Computed values

When Al8LaMg3 in P3m1, #156 is calculated with r²SCAN, the volume is 19.5 Å³/atom.
We ran SCAN on CaO and found that its volume is 13.8 Å³/atom. Measurements on it find a volume of 13.91 Å³/atom (diffraction).
We ran GGA-PBEsol on MnZn2CoSe4 in P-42m (+1.5% uniaxial strain along [001]) (remark: doubtful) and found that its volume is 21.4 Å³/atom.
We ran WC on YMg2Si2 in P4/mmm, #123 ((001) biaxial strain, ε = +0.8%) and found that its volume is 20.0 Å³/atom.
We ran r²SCAN on Ga2Al3PAs4 in Imm2, #44 and found that its volume is 22.3 Å³/atom.
When rock-salt BaO in Fm-3m is calculated with PET-OMAD-S (machine-learned potential), the volume is 20.9 Å³/atom.
We ran WC on PtScLiSi in F-43m, #216 and found that its volume is 14.6 Å³/atom.
We ran PET-OMat-S (machine-learned potential) on Ni8Li3Cu in P-3m1 and found that its volume is 11.0 Å³/atom.
When AgAl4 in I4/mmm is calculated with vdW-DF3-opt1, the volume is 16.6 Å³/atom.
We ran r²SCAN on CaB2GeO6 in R-3, #148 and found that its volume is 10.0 Å³/atom.
We ran HISS on PdNiRh4La2B2 in I4/mmm, #139 (uniaxial strain ∥ [001]: +3%) and found that its volume is 15.3 Å³/atom.
We ran HSEsol on Ni2YMgP2 in P-3m1, #164 and found that its volume is 15.1 Å³/atom.
We ran r²SCAN on ScGaAl2N4 in P3m1 (at 3 GPa) and found that its volume is 11.5 Å³/atom.
We ran HSEsol on In2NP in P3m1 (+0.75% biaxial strain in the (0001) plane) and found that its volume is 19.9 Å³/atom.
We ran r²SCAN-L on LT-PtTiGe and found that its volume is 17.7 Å³/atom.
When Rh2Cu3 in I4/mmm is calculated with PET-OMat-S (machine-learned potential), the volume is 12.9 Å³/atom.
We ran MACE-MPA-0 (machine-learned potential) on KSeO2F in P21/m (+1.6% uniaxial strain along [100]) and found that its volume is 20.8 Å³/atom.
When NaC2O2 in C2/m is calculated with MACE-MPA-0 (machine-learned potential) (remark: doubtful), the volume is 13.7 Å³/atom.
When Al3ScN4 in Pm, #6 is calculated with PET-OMat-S+D3(BJ) (machine-learned potential), the volume is 11.3 Å³/atom.
We ran HSE on AlW2Mo3 in P4/mmm, #123 and found that its volume is 15.4 Å³/atom.
When Au2In2BiSb in R3m is calculated with HSE, the volume is 25.8 Å³/atom.
When AlLiSe2 in P-4m2, #115 is calculated with GGA-PBEsol, the volume is 22.6 Å³/atom.
When SnAg2MgSe4 in P-42m, #111 (uniaxial strain ∥ [001]: -3%) is calculated with PET-MAD-S 1.6 (machine-learned potential), the volume is 27.2 Å³/atom.
When D022 Al3V ((110) biaxial strain, ε = +0.5%) is calculated with GGA-PBEsol, the volume is 14.5 Å³/atom.
We ran LDA on NiIrSi in P42/mmc, #131 and found that its volume is 13.3 Å³/atom.
We ran r²SCAN+rVV10 on Zn4CdS2Te3 in Cm, #8 and found that its volume is 25.4 Å³/atom.
When KRbLiAs in F-43m, #216 is calculated with HSE12s, the volume is 32.5 Å³/atom.
We ran vdW-DF3-opt1 on CdRbP in P63/mmc, #194 and found that its volume is 29.2 Å³/atom.
We ran HSE on TiWTaC3 in P3m1 and found that its volume is 10.4 Å³/atom.
We ran GGA-PBEsol on CuIr2Mg6 in P-3m1, #164 and found that its volume is 16.4 Å³/atom.
We ran r²SCAN on AuZn5 in P-62m (at 2.5 GPa) and found that its volume is 14.2 Å³/atom.
We ran GGA-PBEsol on chalcopyrite SnCdAs2 ((110) biaxial strain, ε = +0.8%) and found that its volume is 28.2 Å³/atom.